{"formula": "In2AlSbAs2", "sg": "P3m1, No. 156", "case": "(0001) in-plane biaxial strain of -0.8%", "xc": "PBE+SOC", "theoretical band gap [eV]": 0.0}
{"formula": "ordered Bi2Se1.5Te1.5", "sg": "Pm, No. 6", "case": "(001) in-plane biaxial strain of +1%", "xc": "HSE06", "remark": "doubtful: the k-points may have missed a band edge, or a crossing of bands", "theoretical band gap [eV]": 1.1}
{"formula": "2H-aluminium nitride", "xc": "GW (G0W0 from PBE)", "theoretical band gap [eV]": 5.6, "experiment": "band gap = 6.2 eV (wurtzite, 298 K)"}
{"formula": "SnF2Br2", "sg": "Cmmm", "case": "+2.4% biaxial strain in the (010) plane, other dimensions held", "xc": "HSE06", "theoretical band gap [eV]": 2.6}
{"formula": "S2SiO6", "sg": "P2_1/c, No. 14", "case": "in the unit cell of Se2SiO6", "xc": "HSE06@PBE", "theoretical band gap [eV]": 6.8}
{"formula": "HfNbSeSTe2", "case": "2D slab, uniaxially strained in-plane by +4.8%, normal to a shortest lattice vector", "xc": "PBEsol", "theoretical band gap [eV]": 0.0}
{"formula": "Al4MgZnO8", "sg": "F-43m, No. 216", "case": "(111) in-plane biaxial strain of -2%", "xc": "LDA", "theoretical band gap [eV]": 4.3}
{"formula": "RuOS", "sg": "Pmn2_1, No. 31", "case": "(001) in-plane biaxial strain of +1.6%", "xc": "r²SCAN", "theoretical band gap [eV]": 1.7}
{"formula": "BaSnO2", "sg": "P4mm, No. 99", "xc": "LDA", "remark": "doubtful: it relaxed to a cell whose proportions differ from the given one's by over 8%", "theoretical band gap [eV]": 0.6}
{"formula": "WC-type zirconium monotelluride", "case": "(0001) in-plane biaxial strain of +1.5%", "xc": "LDA", "theoretical band gap [eV]": 0.0}
{"formula": "diamond cubic Si", "sg": "Fd-3m", "xc": "HSE03", "theoretical band gap [eV]": 1.0, "experiment": "band gap = 1.1 eV (diamond structure, 0 K)"}
{"formula": "Na2NiO2", "sg": "I4/mmm, No. 139", "xc": "PBE", "remark": "not the ground state", "theoretical band gap [eV]": 0.2}
{"formula": "MgFe3Se4", "sg": "P-4m2", "case": "no spin", "xc": "r²SCAN", "theoretical band gap [eV]": 0.0}
{"formula": "KTaO3", "sg": "Pm-3m", "case": "+1.6% biaxial strain in the (001) plane", "xc": "GW (G0W0 from LDA)", "theoretical band gap [eV]": 3.4, "experiment": "unstrained KTaO3 (perovskite, Pm-3m): band gap = 3.5 eV (approximate)"}
{"formula": "InScZnO4", "sg": "R3m, No. 160", "case": "ε_[1-100] = -1.5%, uniaxial", "xc": "PBEsol", "theoretical band gap [eV]": 1.7}
{"formula": "Na5LiS6", "sg": "Amm2, No. 38", "case": "(001) in-plane biaxial strain of -1.5%", "xc": "HSE06@PBE", "theoretical band gap [eV]": 1.7}
{"formula": "Mg4Bi2BrCl", "sg": "P2/m, No. 10", "xc": "HSE06@PBE", "remark": "doubtful: the cells may differ in a second way, such as a distortion that only some of them made, so their differences needn't come from the stated change", "theoretical band gap [eV]": 1.2}
{"formula": "α-PbO2-type stannic oxide", "sg": "Pbcn, No. 60", "xc": "GW (G0W0 from PBE)", "theoretical band gap [eV]": 2.0, "experiment": "SnO2 (Pbcn): band gap = 3.74 eV (film, optical transmission)"}
{"formula": "LiAgTaNbO6", "sg": "R3, No. 146", "case": "uniaxially strained by +2% along [1-100], zero transverse strain", "xc": "PBEsol", "theoretical band gap [eV]": 2.0}
{"formula": "ordered Mg0.5Zn0.5O", "sg": "R3m, No. 160", "case": "(0001) in-plane biaxial strain of +3%", "xc": "HSE06@PBE", "theoretical band gap [eV]": 3.2, "experiment": "Mg0.5Zn0.5O (alloy): band gap = 4.5 eV (film)"}
{"formula": "CdMg2ZnTe4", "sg": "P-42m, No. 111", "xc": "WC", "theoretical band gap [eV]": 1.5}
{"formula": "smithsonite (ZnCO3)", "sg": "R-3c", "xc": "GW (G0W0 from PBE)", "theoretical band gap [eV]": 6.2}
{"formula": "RbF", "sg": "Pm-3m", "xc": "GW (G0W0 from PBE)", "theoretical band gap [eV]": 9.1, "experiment": "RbF (NaCl structure, Fm-3m): band gap = 10.3 eV"}
{"formula": "yttrium orthotantalate (YTaO4)", "sg": "Pmn2_1, No. 31", "xc": "PBE0@PBE", "theoretical band gap [eV]": 6.8, "experiment": "YTaO4 (phase not stated): optical gap = 5.2 eV (luminescence excitation spectrum)"}